Simulation summary

At the PBE0 level, yttrium scandium nitride (YSc₂N₃) (#12) (+1.5% biaxial strain in the (001) plane) shows a theoretical minimum direct band gap of 2.404 eV.
According to r2SCAN, CaZrO3 (P4mm) (on the lattice of PbZrO3) has a theoretical minimum direct band gap of 4.136 eV.
At the PBE level, Sc2PbSe4 (Pnma) shows a theoretical minimum direct band gap of 1.334 eV.
At the PBE level, V2MnCoBi2 (R3m) (on the lattice of V2MnCoSb2) shows a theoretical minimum direct band gap of 0.208 eV.
According to PBEsol, gold bismuth scandium oxide (Au₂BiScO₄) (#164) (+0.75% biaxial strain in the (0001) plane) has a theoretical minimum direct band gap of 1.778 eV.
According to RPBE, Co₂Zr₂PSb (#160) (at 1.5 GPa) has a theoretical minimum direct band gap of 1.073 eV.
At the HSEsol level, barium strontium tantalum oxide (Ba₃SrTa₂O₉) (#164) shows a theoretical minimum direct band gap of 5.056 eV.
At the HSEsol level, PbTi2SnO6 (P4mm) (+0.75% biaxial strain in the (110) plane) shows a theoretical minimum direct band gap of 2.942 eV.
At the PBE0 level, perovskite-type NbRbO₃ (#38) (+1.2% uniaxial strain along [001]) shows a theoretical minimum direct band gap of 5.245 eV.
At the HSEsol level, lanthanum bismuth indium oxide (LaBiIn₂O₆) (#164) shows a theoretical minimum direct band gap of 3.604 eV.
According to mBJ, Ba2YNbO6 (Fm-3m) has a theoretical minimum direct band gap of 3.830 eV. Experiment gives Ba2YNbO6 (Fm-3m) a band gap of 3.8 eV (powder, diffuse reflectance).
According to PBEsol, indium aluminum antimonide (InAlSb₂) (#156) has a theoretical minimum direct band gap of 0.406 eV.
According to PBE0, magnesium zinc oxide (MgZnO₂) (#12) has a theoretical minimum direct band gap of 4.596 eV. Measurements on MgZnO2 (alloy, P63mc) find a band gap of 4.5 eV (film).
According to B3PW91, zincblende GaN has a theoretical minimum direct band gap of 2.988 eV. Experiment gives it a band gap of 3.3 eV (zincblende, 0 K).
At the LDA level, indium gallium selenide (InGaSe₂) (#187) shows a theoretical minimum direct band gap of 0.220 eV.
According to PBEsol, hafnium titanium oxide (Hf₂TiO₆) (#71) (on the lattice of Hf2ZrO6) has a theoretical minimum direct band gap of 1.522 eV.
According to HSE06@PBE, gallium aluminum phosphide (Ga₄AlP₅) (#8) (+1% biaxial strain in the (001) plane) has a theoretical minimum direct band gap of 2.482 eV.
At the mBJ level, Zr3TiO8 (Amm2) shows a theoretical minimum direct band gap of 3.740 eV.
According to HSE06@PBE, thallium gallium sulfide (TlGaS₂) (#187) has a theoretical minimum direct band gap of 0.904 eV. Experimentally, TlGaS2 (monoclinic, C2/c) has a smallest direct gap of 2.62 eV (single crystal, low temperature, exciton peak plus estimated exciton binding energy, exciton absorption).
According to GW (G0W0 from PBEsol), tetragonal TiPbO₃ (-3% uniaxial strain along [100]) has a theoretical minimum direct band gap of 4.274 eV.
At the HSE06 level, hafnium zirconium oxide (HfZrO₄) (#115) shows a theoretical minimum direct band gap of 6.061 eV.
At the r2SCAN level, Hf₃GeO₈ (#215) shows a theoretical minimum direct band gap of 4.851 eV.
According to LDA, titanium bismuth sulfide (TiBi₂S₆) (#43) (+1.5% biaxial strain in the (001) plane) (remark: doubtful: it relaxed to a cell whose proportions differ from the given one's by over 8%) has a theoretical minimum direct band gap of 0.658 eV.
According to HSE06@PBE, TaNbO5 (I4mm) has a theoretical minimum direct band gap of 3.176 eV.
At the mBJ level, strontium zirconium titanium oxide (Sr₂ZrTiO₆) (#225) shows a theoretical minimum direct band gap of 3.455 eV.
According to PBE, a sheet of GaIn₂Sb₃S₉ has a theoretical minimum direct band gap of 1.298 eV.
At the PBEsol level, a sheet of PtPdSe₂S₂ (+2.25% uniaxial strain along a shortest lattice vector, other dimensions held) shows a theoretical minimum direct band gap of 1.380 eV.
At the HSE06 level, Ga₃PAs₂ (#44) shows a theoretical minimum direct band gap of 2.112 eV.
According to r2SCAN, Sc₃Y₂BN₆ (#156) has a theoretical minimum direct band gap of 1.379 eV.
At the r2SCAN level, TiSiO₄ (#3) (-0.5% biaxial strain in the (001) plane) shows a theoretical minimum direct band gap of 4.480 eV.
According to SCAN, HfSn3O8 (P-4m2) (at 16 GPa) has a theoretical minimum direct band gap of 2.333 eV.
At the SCAN level, barium zirconium hafnium oxide (Ba₂ZrHfO₆) (#225) shows a theoretical minimum direct band gap of 3.890 eV.